First-principles data

Ca4Al6O13 (space group I-43m)
functional: hybrid DFT (HSE06)
theoretical band gap: 5.60 eV

Sc₃In₂Te₆ (space group C2/m), interstitial oxygen
functional: r²SCAN+rVV10
binding energy of one added O atom: 2.53 eV
volume that one added O atom takes up: 6.3 Å³
change of the cell's net moment with one O atom added: 0.00 μB

DyReB₄ (space group Pbam)
functional: DFT (r2SCAN)
volume: 10.3 Å³/atom

BaIn₂O₄ (space group P2₁/c), interstitial hydrogen
functional: a hydrogen-like model (on r²SCAN's band mass)
remark: a hydrogen-like estimate
defect's deepest level by DD-RSH-CAM, from the nearer band edge: 0.01 eV
interstitial hydrogen's donor level below the conduction-band bottom, by DD-RSH-CAM: 0.01 eV

fluorite-type PtIn₂
functional: DFT (r2SCAN)
volume: 21.9 Å³/atom
experiment: volume = 21.48 Å³/atom (diffraction)

TiIr₃O₈ (space group Immm)
functional: DFT (r2SCAN)
energy of formation: -1.50 eV/atom

Ti₃TaIn₂ (space group Cmmm)
functional: r²SCAN+rVV10
bulk modulus: 122 GPa

HgIn4Te2Se (space group P2/m)
functional: r²SCAN+rVV10
elongation of the equilibrium shape: 1
flatness of the equilibrium shape: 1.01
mean surface energy of the equilibrium shape: 0.433 J/m²
formation energy of a 5 nm particle: -0.245 eV per atom
sphericity of the equilibrium shape: 0.92